In2GaSe2S [P3m1] (at 1 GPa) was studied in SevenNet-l3i5+D3(BJ) (machine-learned potential), where its volume per atom equals 26.1 Å³/atom.

YPd [Cmcm] was studied in PBEsol, where its volume per atom equals 21.6 Å³/atom.

Measurements on unstrained C6H6BFO2 (P21/c) find a volume of 9.74 Å³/atom (100 K, diffraction). Within rVV10, C6H6BFO2 [P2_1/c] (-1% biaxial strain in the (010) plane) is found to have a volume per atom of 9.2 Å³/atom.

carbon diselenide [P6_3/mmc] was studied in rVV10, where its volume per atom equals 17.2 Å³/atom.

When C6H6O7 (P212121) at ambient pressure is measured, the volume is 9.64 Å³/atom (292 K, diffraction). Within PET-MAD-S 1.6+D3(BJ) (machine-learned potential), C6H6O7 [P2_12_12_1] (at 0.5 GPa) is found to have a volume per atom of 9.0 Å³/atom.

Within SevenNet-0 (machine-learned potential), Co2NiCu3Sn2 [Pm] (+1% uniaxial strain along [001]) is found to have a volume per atom of 13.5 Å³/atom.

Nb2PtAl3 [P63/mmc] was studied in PBEsol, where its volume per atom equals 15.4 Å³/atom.

Zr3TaPt4Pd8 [I4/mmm] was studied in EAM (force field), where its volume per atom equals 16.9 Å³/atom.

Au6In2Ag [C2/m] was studied in BEEF-vdW, where its volume per atom equals 19.8 Å³/atom.

Ta2Nb4As3Bi3 [Cm] was studied in PBEsol, where its volume per atom equals 19.8 Å³/atom.

PbCdSnS3 [P3m1] was studied in r2SCAN, where its volume per atom equals 23.7 Å³/atom.

Experimentally, unstrained Ag2VPO6 (C2/m) has a volume of 12.33 Å³/atom (diffraction). Within PBEsol, Ag2VPO6 [C2/m] (+1% biaxial strain in the (100) plane) is found to have a volume per atom of 12.3 Å³/atom.

Within PBEsol, Ru2RhNi2Ga5 [R-3m] (-0.5% uniaxial strain along [0001]) is found to have a volume per atom of 12.8 Å³/atom.

Within PBEsol, InGa3SbAs3 [P3m1] is found to have a volume per atom of 25.5 Å³/atom.

Within PBEsol, Pr3Sn [Pm-3m] is found to have a volume per atom of 25.8 Å³/atom.

Measurements on SiO2 (P42/mnm) find a volume of 7.79 Å³/atom (diffraction). stishovite (silicon(IV) oxide) [P4_2/mnm] was studied in rigid-ion Morse (force field), where its volume per atom equals 8.4 Å³/atom.

Experimentally, ScB12 (Fm-3m) has a volume of 7.80 Å³/atom (diffraction). ScB12 [Fm-3m] was studied in PBEsol, where its volume per atom equals 7.7 Å³/atom.

Within PBEsol, Co5Al [P-62m] (at 8 GPa) is found to have a volume per atom of 10.3 Å³/atom.

In2FeCo9N3 [P-3m1] was studied in SevenNet-l3i5 (machine-learned potential), where its volume per atom equals 11.1 Å³/atom.

Ga2GeTe4 [I-4m2] was studied in PET-MAD-S 1.6 (machine-learned potential), where its volume per atom equals 27.8 Å³/atom.

Experimentally, FeCo2In (Fm-3m) has a volume of 11.67 Å³/atom (diffraction). Within BEEF-vdW, Heusler FeCo2In is found to have a volume per atom of 13.5 Å³/atom.

CdHg2ZnTe4 [R3m] was studied in r2SCAN, where its volume per atom equals 33.7 Å³/atom.

In experiments on unstrained C16H11ClO (P1), the volume is 10.22 Å³/atom (100 K, diffraction). Within r²SCAN+D3(BJ), C16H11ClO [P1] (+0.5% biaxial strain in the (001) plane) is found to have a volume per atom of 10.0 Å³/atom.

Within MACE-MPA-0 (machine-learned potential), PbSrTi2O6 [I-42m] (at 4 GPa) is found to have a volume per atom of 12.1 Å³/atom.

Au2CdSiSe2Te2 [Fmm2] was studied in PBEsol, where its volume per atom equals 27.4 Å³/atom.

Experimentally, CBr2Se4 (Pna21) at ambient pressure has a volume of 26.82 Å³/atom (diffraction). Within r²SCAN+D3(BJ), CBr2Se4 [Pna21] (at 0.5 GPa) is found to have a volume per atom of 26.0 Å³/atom.

LaTi7O12 [Im-3] was studied in PBEsol, where its volume per atom equals 10.7 Å³/atom.

double perovskite LiLa2NbO6 was studied in SevenNet-0 (machine-learned potential), where its volume per atom equals 13.3 Å³/atom.

Experiment gives LaAgTiO4 (P4/nmm) a volume of 13.31 Å³/atom (diffraction). Within PBEsol, LaAgTiO4 [P4/nmm] is found to have a volume per atom of 13.1 Å³/atom.

Within PBEsol, Cu4In3Sn3 [P3m1] is found to have a volume per atom of 19.7 Å³/atom.

In the lab, ScOF (P21/c) shows a volume of 11.46 Å³/atom (diffraction). ScOF [Pmmn] was studied in HSE06+D3, where its volume per atom equals 12.0 Å³/atom.

Within HSE06, PdAl2 [Fm-3m] (at 16 GPa) is found to have a volume per atom of 15.4 Å³/atom.